Calculated properties

La1 Na1 O6 Ti2 in No. 123, P = 12 GPa | PBE0 | computed bandgap energy 4.33 eV
CsGaTe2 in C2/c | PW91 | computed bandgap energy 1.47 eV
TaNb3P4 in C2, -2% uniaxial strain along [100] | PBE | computed bandgap energy 0.00 eV
As1 K1 Sn1 in No. 186 | HSE06@PBE | computed bandgap energy 0.68 eV [measured: band gap = 0.65 eV (powder, diffuse reflectance)]